Calculated properties

Ba2PtH6 in No. 64; PBE (remark: doubtful: it includes the strain energy of another functional's geometry); formation energy: -0.56 eV per atom
Nb2Cr2CN in No. 99; PBEsol; K0: 299 GPa
Al2PbGeI2 in No. 156; LDA; electronic DOS in a window of about ±0.2 eV centered on the Fermi energy: 0.284 states/eV per atom
CoIrCl6 in No. 5; rev-vdW-DF2; hole effective mass (harmonic mean over directions): 1.940 m0
ordered Ge0.25Si0.75 in No. 187; LDA; calculated largest spacing between adjacent energy levels near the Fermi level: 0.255 eV; calculated gap between the highest occupied and lowest unoccupied levels: 0.255 eV
(11-20)-oriented Be2BiI surface in No. 156, slab thickness = 10.3 Å; PET-OMat-S (machine-learned potential) (remark: doubtful: the cells may differ in a second way, such as a distortion that only some of them made, so their differences needn't come from the stated change); γ_surf: 0.00 J m-2
Sc2O3 in No. 167, N atom occupying an O lattice site, sublattice concentration 1/24; r2SCANh; calculated largest spacing between adjacent energy levels near the Fermi level: 2.486 eV; calculated gap between the highest occupied and lowest unoccupied levels: 2.467 eV; total spin moment ms of the cell: 1 μB; max. atomic spin moment ms: 0.674 μB; vs measured: undoped Sc2O3 (cubic, Ia-3): band gap 6.0 eV
In2GaP3 in I-4m2, (100) surface, 10.1 Å film; SCAN; VBM depth below vacuum: 5.38 eV
ordered Sn0.25Ge0.125Si0.625 in No. 160, neutral vacant Si site (next to 4 Sn), 32-atom supercell, referenced to the pure elements; PBE (remark: doubtful: it includes the strain energy of another functional's geometry); ΔEf: 0.65 eV
ordered WS1.5Se0.5 in No. 160, neutral vacant W site (next to 3 S and 3 Se), 24-atom supercell, referenced to the pure elements; PBE+D3(BJ); ΔEf: 5.37 eV
(110)-oriented Si surface in No. 206, slab thickness 4.7 Å, H-passivated; rSCAN; VBM depth below vacuum: 5.28 eV
LaAsTe in Pnma, (010) surface, 8.3 Å film; r2SCAN; calculated electronic band gap: 0.90 eV
ordered W0.5Mo0.5Te2 in No. 51, two-dimensional crystal, 2 ML; LDA; EA: 4.02 eV
IrPt7 in No. 65; r2SCAN; electronic DOS in a window of about ±0.4 eV centered on the Fermi energy: 1.392 states/eV per atom
double perovskite Sr2CuTeO6; HSEsol (remark: doubtful); calculated largest spacing between adjacent energy levels near the Fermi level: 2.845 eV
rock-salt NaBr in Fm-3m, (001) surface, 5.9 Å film; HSE06@PBE; calculated electronic band gap: 5.49 eV; vs measured: bulk NaBr (rock-salt, Fm-3m): band gap 7.5 eV (approximate)
Ti8Mn4Be3Os in Pm-3m; PBE; aggregate shear-wave velocity VS: 2.980 km s⁻¹; Debye temperature (elastic): 420.2 K
Mg3ZnSn2Ge2N8 in P1; PW91 (remark: doubtful: it includes the strain energy of another functional's geometry); mixing energy relative to Zn2SnGeN4 and Mg2SnGeN4 in the Pc structure: -3.483 meV per atom
GaAlB2N4 in No. 8, In atom occupying a Ga lattice site, sublattice concentration 1/4; PBE+D3(BJ); calculated largest spacing between adjacent energy levels near the Fermi level: 3.420 eV; calculated gap between the highest occupied and lowest unoccupied levels: 3.420 eV
ZrTi2N3 in No. 164, Sn atom occupying a Zr lattice site, sublattice concentration 1/4; PBE; length of lattice vector a: 3.105 Å; c-axis lattice parameter: 7.610 Å; average distance from the impurity site to the 6 nearest atoms: 2.256 Å; ΔV/V (per-atom volumes): 1.352 %
ordered W0.5Mo0.5N in No. 58; PBE; atomic volume: 10.2 Å3/atom
(001)-oriented rocksalt SnSe surface in No. 225, slab thickness = 15.0 Å; HSE06; VBM depth below vacuum: 4.11 eV; vs measured: SnSe (orthorhombic (GeS-type, Pnma)): ionisation energy 4.92 eV ((100) face, XPS secondary cut-off)
(111)-oriented cubic YSn3 surface, slab thickness = 8.1 Å; r2SCAN; electronic DOS in a window of about ±0.2 eV centered on the Fermi energy: 0.425 states/eV per atom
(11-20)-oriented RbScO2 surface in No. 194, slab thickness = 6.6 Å; PBE; VBM depth below vacuum: 3.30 eV
Ga2AlP2As in P3m1; r2SCAN; length of lattice vector a: 3.911 Å; c-axis lattice parameter: 9.577 Å
AlCu in R-3m; PBE+rVV10L; electronic DOS in a window of about ±0.2 eV centered on the Fermi energy: 0.325 states/eV per atom; average vF: 9.287 10⁵ m/s
AuAl in P21/m; PBE; shortest interatomic contact: 2.617 Å
WS2 in P63/mmc, sheet, 2 layers; LDA; VBM depth below vacuum: 5.50 eV; vs measured: WS2 (R3m): ionisation energy 5.74 eV (film, 1 layer)
alpha-ZrSi in Pnma, (001) surface, 5.3 Å film; LDA; workfunction: 4.16 eV
NiCuAl2 in No. 123, neutral Cu-on-Ni antisite defect, calculated in a cell of 32 atoms; AM05; electronic DOS in a window of about ±0.4 eV centered on the Fermi energy: 0.229 states/eV per atom
molybdomenite (PbSeO3), (001) surface, slab thickness = 6.4 Å; PET-OMat-S (machine-learned potential); γ_surf: 0.09 J m-2
(11-20)-oriented NbGeCSi surface in No. 156, slab thickness = 5.5 Å; PBEsol; workfunction: 3.97 eV